Simulation summary

Q: What does MACE-MPA-0+D3(BJ) (machine-learned potential) give for Mg3Ga2O6 (space group R3m)?
A: The cell volume per atom is 11.3 Å³/atom.

Q: What does DFT (LDA) give for tetragonal tantalum telluride (TaTe₄) (space group P4/mcc)?
A: The cell volume per atom is 27.7 Å³/atom.
When TaTe4 (P4cc) is measured, the volume is 28.89 Å³/atom (diffraction).

Q: What does DFT-PBEsol give for CaMg5La4 (space group P2/m)?
A: The cell volume per atom is 29.3 Å³/atom.

Task: estimate the hybrid DFT (HSE06) result for orthorhombic HfTiNb₈ intermetallic (space group Cmmm) (biaxial ε_∥ = +3%, (010) plane).
Answer: cell volume per atom 18.6 Å³/atom